Simulation summary

[PBEsol] rhombohedral CaCN2 [R-3m]: average volume per atom = 14.3 Å^3/atom; vs experiment: volume 14.54 Å³/atom (diffraction)
[PET-OMAD-S (machine-learned potential)] tetragonal ordered Sn0.5Si0.5C [P-4m2]: average volume per atom = 12.9 Å^3/atom
[MACE-MPA-0 (machine-learned potential)] SiGe [P-6m2], +1.2% biaxial strain in the (0001) plane: average volume per atom = 22.2 Å^3/atom
[r2SCAN+D3(BJ)] wurtzite InN [P63mc], at 15 GPa: average volume per atom = 14.2 Å^3/atom; vs experiment: InN (P63mc) at ambient pressure: volume 15.39 Å³/atom (diffraction)